compound	symmetry	case	theory	remark	result	experiment
Zr2N2Se	P63/mmc	-	r2SCAN+rVV10	without LO-TO splitting	highest optical phonon frequency at Γ 647 1/cm	-
half-Heusler ThNiSn	-	temperature: 300	Boltzmann equation in PET-OMat (on a structure that the potential relaxed and DFT didn't)	-	MLIP-BTE ⟨κ_lat⟩ at room temperature 5.00 W/m·K; κL along the highest-κL direction (BTE, MLIP, 300 K) 5.00 W/m·K; lowest directional lattice thermal conductivity at room temperature from the Boltzmann transport equation with a machine-learning interatomic potential 5.00 W/m·K; lattice thermal conductivity anisotropy ratio κ_max/κ_min at room temperature (BTE, machine-learned potential) 1.00; mean lattice contribution to the thermal conductivity at room temperature with all elements monoisotopic (Boltzmann equation, machine-learnt potential) 5.00 W/m·K; mean ratio of phonon linewidth to phonon frequency at room temperature from the Boltzmann equation with MLIP force constants 1.6 %	-
ZrTaC2	R-3m	-	r2SCAN meta-GGA	-	E_f -0.90 eV/atom	-
CaMg3CdB	P-3m1	-	r2SCAN meta-GGA	-	net spin moment 0.00 μB/atom	-
CuAl2SbSe2	Cmc21	-	r2SCAN meta-GGA	-	m*_DOS,e 0.19 m_0; electron effective mass in the lightest direction 0.16 m_0; heaviest principal electron mass 0.29 m_0; interband spacing to the next-higher band at the electron band edge 0.24 eV; hole density-of-states effective mass 0.64 m_0; mh* along the lightest direction 0.16 m_0	-
K3LiI4	R3m	-	r2SCAN+rVV10	-	static dielectric constant 4.6	-
antifluorite K2S	-	-	r2SCAN+rVV10 with independent particles and HSE06's gap, at long wavelengths	-	Δn(ω→0) in the IPA 0.000; long-wavelength refractive index (IPA) 1.75	-
InAl2As3	Imm2	-	r2SCAN+rVV10	-	volumetric mass density 4.48 g/cm3; E_coh 3.74 eV/atom	-
Cs2LiAlBr6	Fm-3m	-	r2SCAN+rVV10	-	average volume per atom 29.6 Å³ per atom	-
K3NaP2O6F2	P-3m1	-	HSE06 hybrid DFT	-	average volume per atom 15.4 Å³ per atom	volume = 15.14 Å³/atom (diffraction)
LiMgCd	P3m1	-	r2SCAN meta-GGA	-	width of the energy window where the principal components of Re ε differ in sign 0.00 eV; CIELAB chroma C*ab 8; CIELAB L* 85; a* (+ red, − green) -2; yellowness (b*) -8; minimum plasma energy over polarizations 6.30 eV	-
PtBe	P4/mmm	-	r2SCAN meta-GGA	-	E_f -0.77 eV/atom	-
NaHfReH6	F-43m	-	r2SCAN+rVV10	-	volumetric mass density 8.68 g/cm3; decomposition energy (negative if stable) 12 meV atom⁻¹; E_coh 3.66 eV/atom	-
Y2Ge2Te	R-3m	-	r2SCAN+rVV10	-	average volume per atom 24.6 Å³ per atom	-
RhCd2	P4/mmm	-	r2SCAN meta-GGA	-	total density of states (TDOS) at EF 0.299 per eV per atom	-
ZrCd3	Pm-3m	-	r2SCAN meta-GGA	the magnetic order is undecided	net spin moment 0.00 μB/atom	-
Cu3PoS3Cl	R3m	-	HSE06 hybrid DFT	-	E_f -0.33 eV/atom	-
HgO	C2/c	-	rev-vdW-DF2	-	volumetric mass density 10.58 g/cm3; decomposition energy (negative if stable) -360 meV atom⁻¹	HgO (Pnma): density = 11.14 g/cm³ (293 K, red form)
MoReRh2	P4/mmm	-	r2SCAN meta-GGA	-	calculated energy gap 0.00 eV	-
KBa2LuSi2O8	C2/c	-	r2SCAN, at 300 K with vibrations	-	phonon-corrected volume V at room temperature from the r2SCAN meta-GGA 15.37 Å³ per atom	-
HfSnO4	P21212	-	HSE06 hybrid DFT	-	net spin moment 0.00 μB/atom	-
K4CdSb2	R-3m	-	r2SCAN meta-GGA	-	high-frequency dielectric constant 4.86	-
Cr2Ti2CN3	R-3m	-	r2SCAN meta-GGA	-	net spin moment 0.00 μB/atom	-
ZnBe3Se4	I-42m	temperature: 300, bands: hse06, carriers: holes, doping: 19	phonons at Γ and the response to a field (r2SCAN)	-	AMSET input static dielectric constant ε0 8.1; effective polar-mode energy Epo 48 meV	-
fluorite-type AuIn2	-	-	r2SCAN meta-GGA	-	volumetric mass density 9.99 g/cm3; E_coh 3.05 eV/atom; total density of states (TDOS) at EF 0.33 per eV per atom	density = 10.3 g/cm³
Li3Br3(ClO2)2	P2	-	r2SCAN+rVV10	-	frequency of the softest optical mode at the Brillouin-zone center 34 1/cm; top of the phonon spectrum at Γ with the LO–TO correction applied 857 1/cm	-
KNa2B3O6	P21/c	-	r2SCAN meta-GGA	-	average volume per atom 12.1 Å³ per atom	-
chalcopyrite LiGaTe2	-	-	PBE0	-	net spin moment 0.00 μB/atom	-
LaPSeS3	Pnnm	-	DD-r2SCANH with spin-orbit coupling	-	calculated energy gap 2.91 eV	-
LiZrCu2	Fm-3m	-	r2SCAN meta-GGA	-	net spin moment 0.00 μB/atom	-
Rb2Mo3As3	P-6m2	-	PBEsol, at 300 K with vibrations	-	V(300 K) from PBEsol including phonons 26.22 Å³ per atom	-
K2NiP	P-6m2	-	r2SCAN+rVV10	-	current spin polarization (I_maj − I_min)/(I_maj + I_min) 0.0 %; rms electron velocity at the Fermi level 6.27 10⁵ m/s; minimum plasma frequency over all directions 0.67 eV; resistivity × mean free path (ρλ) 25.6 10⁻¹⁶ Ω m²; ρ0λ along the optimal transport axis 8.8 10⁻¹⁶ Ω m²; resistivity scaling figure of merit ρ0 × λ (worst axis) 690.0 10⁻¹⁶ Ω m²	-